DFT results

Q: What does PBEsol give for a film with its surfaces parallel to the (112̄0) planes of PbTe (lead telluride) (about 11 Å thick, with Hg for the outermost Pb)?
A: The electron affinity is 4.62 eV.

Task: estimate the PBEsol result for Sn substituting for In in TiIrRhIn in I4̄m2, tetragonal (1 in 8).
Answer: substitution energy -0.26 eV

Q: What does r2SCAN+D3(BJ) give for a neutral In-site vacancy (site 2 of 2) in KYIn₂I₆ in R3, rhombohedral (30-atom cell)?
A: The computed widest gap near the Fermi level is 2.094 eV and the computed gap between filled and empty levels is 0.308 eV.

Task: estimate the HSE06 result for Al₃P₂Sb(010) in Imm2, orthorhombic (12.1 Å film).
Answer: computed band gap 0.91 eV

Task: estimate the HSEsol result for TaNb₂Mo₃(010) in Amm2, orthorhombic (6.4 Å film).
Answer: computed band gap 0.00 eV

Q: What does PBEsol give for the (100) surface of AuAg8 in I4/mmm (12.9 Å film)?
A: The computed band gap is 0.00 eV.

Task: estimate the PBEsol result for a neutral Ni-site vacancy (site 3 of 5) in NbCrNi₁₄ in P4/mmm, tetragonal (32-atom cell).
Answer: mean outward shift of the defect site's first shell of neighbours -0.018 Å and largest shift of a host atom 0.024 Å

Task: estimate the HSE06 result for a neutral Sn vacancy (8-fold site) in BaPdSn3 in I4mm (25-atom cell, from the pure elements) (remark: doubtful: it includes the strain energy of another functional's geometry).
Answer: formation energy 1.50 eV

Task: estimate the MS1 result for In substituting for Sn in SrLa₂SnO₆ in P2₁/c, monoclinic (1 in 4).
Answer: net spin moment of the cell 1 μB and largest spin moment on one atom 0.136 μB

Task: estimate the PBEsol result for Cs₂KCrBr₆ in Fm3̄m, cubic.
Answer: lattice constant a 11.11 Å

Q: What does HSE06 give for Fe₃Ga₂(101̄1) in R3̄m, rhombohedral (13.5 Å film)?
A: The density of states within about 0.2 eV of the Fermi level is 0.249 states/eV per atom, the spin polarisation near the Fermi level is -5.16 % and the largest spin moment on one atom is 3.184 μB.

Task: estimate the r2SCAN result for a neutral Zn vacancy (site 3 of 3) in Mg2Zn3Se3Te2 in Cm (30-atom cell, from the pure elements).
Answer: formation energy 3.43 eV

Q: What does TM give for HfTi₃Pd₂(110) in P4mm, tetragonal (8.8 Å film)?
A: The density of states within about 0.2 eV of the Fermi level is 1.214 states/eV per atom.

Task: estimate the r2SCAN+SOC result for a neutral Ta-on-Nb antisite (site 1 of 3) in Hf4TaNb3N8 in Pm (32-atom cell, from the pure elements) (remark: doubtful: it includes the strain energy of another functional's geometry).
Answer: formation energy 0.13 eV

Q: What does HISS give for GeO₂ (germania) in C2/m, monoclinic?
A: The computed smallest direct gap is 5.660 eV.
When GeO2 (rutile, P42/mnm) is measured, the band gap is 4.68 eV (10 K, optical absorption).

Q: What does r2SCAN+SOC give for Bi substituting for Sc (4-fold site) in Sc5Co2Te in Fmmm (1 in 20) (remark: doubtful: it includes the strain energy of another functional's geometry)?
A: The substitution energy is -0.29 eV.

Task: estimate the r2SCAN+SOC result for In substituting for Pd (next to 4 Cu, 7 Pd and 3 Ti) in TiPd₇Cu₄ in P3̄m1, trigonal (14.3% In).
Answer: density of states within about 0.4 eV of the Fermi level 0.498 states/eV per atom

Task: estimate the PBEsol result for a (10-10) film of MgScCu2 (about 11 Å thick (on the ordered crystal's own axes), with Au for the outermost Cu).
Answer: mean distance to the nearest neighbour 2.571 Å, height between the outermost atoms 10.20 Å and distance from a replaced site to the nearest atom of the rest of the film 2.623 Å

Task: estimate the HSE06 result for the (010) surface of MnCo3Ga2 in Cmmm (17.8 Å film) (remark: doubtful: the cells may be in different spin or electronic states, so their differences needn't come from the stated change).
Answer: density of states within about 0.2 eV of the Fermi level 0.273 states/eV per atom and spin polarisation near the Fermi level 1.30 %

Task: estimate the LDA result for VPdS2 in P-6m2 (remark: doubtful: it includes the strain energy of another functional's geometry).
Answer: formation energy -0.94 eV per atom

Q: What does mBEEF give for a neutral Ba-on-Zr antisite defect (site 2 of 3) in Ba₂Zr₆O₁₃ in C2/m, monoclinic (42-atom cell, from the pure elements) (remark: doubtful: it includes the strain energy of another functional's geometry)?
A: The formation energy is -0.57 eV.

Task: estimate the HSE06 result for C substituting for N (next to 4 In and 2 Sc) in Sc₃In₂AlN₆ in P2/m, monoclinic (8.33% C).
Answer: computed widest gap near the Fermi level 0.722 eV, computed gap between filled and empty levels 0.000 eV, net spin moment of the cell 1 μB and largest spin moment on one atom 0.483 μB

Q: What does PBEsol+SOC give for tetragonal Heusler Rh₂CoSb?
A: The net magnetic moment is 0.51 μB per atom.
When Rh2CoSb (I4/mmm) is measured, the saturation moment per atom is 0.65 μB (tetragonal D0_22 Heusler, single crystal, 2 K, magnetometry).

Task: estimate the WC result for a neutral P-site vacancy in K₃BP₂ in C2/c, monoclinic (24-atom cell).
Answer: net spin moment of the cell 1 μB and largest spin moment on one atom 0.274 μB

Task: estimate the LDA result for a (001)-oriented surface of ZnO (zinc oxide) in Pnma, orthorhombic (5.2 Å film).
Answer: electron affinity 4.29 eV
When ZnO (phase not stated) is measured, the electron affinity is 4.1 eV (from conduction band level relative to vacuum).

Q: What does HSE06 give for Rh₂NiAl₃ in P4/mmm, tetragonal?
A: The density of states within about 0.2 eV of the Fermi level is 0.296 states/eV per atom.

Q: What does r2SCAN+rVV10 give for Hf₂AgZn₂(100) in P4/mbm, tetragonal (10.0 Å film)?
A: The work function is 3.78 eV.

Task: estimate the r2SCAN result for the (110) surface of TiRhCoZn in F-43m (8.3 Å film).
Answer: surface energy 2.33 J/m²

Q: What does PET-MAD-S 1.6 (machine-learned potential) give for MgAgSn in F4̄3m, cubic?
A: The volume is 22.7 Å³ per atom.

Task: estimate the HSE03 result for a neutral Fe-site vacancy (site 1 of 3) in Sr₄RuFe₃O₁₂ in P4/mmm, tetragonal (40-atom cell).
Answer: net spin moment of the cell 24 μB and largest spin moment on one atom 3.308 μB

Task: estimate the r2SCAN result for Al substituting for Ge (next to 4 Ir and 2 Pt) in Ir₃PtGe₄ in Pm, monoclinic (1 in 16).
Answer: lattice constant a 5.578 Å, lattice constant b 3.582 Å, lattice constant c 6.306 Å, mean distance from the doped site to its 6 nearest neighbours 2.553 Å and change in volume per atom -0.109 %

Task: estimate the MACE-MPA-0 (machine-learned potential) result for Sr₄Ni₄Sb₃AsN₂ in P1, triclinic.
Answer: shear modulus (Hill average) 19.43 GPa, Young's modulus (Hill average) 51.18 GPa, highest zone-centre vibration of the computed cell 690.6 cm⁻¹, energy of mixing from Sr2Ni2As2N and Sr2Ni2Sb2N in the C2/m structure 8.610 meV/atom, Poisson's ratio (Hill average) 0.317 and longitudinal speed of sound in a polycrystal 3.496 km/s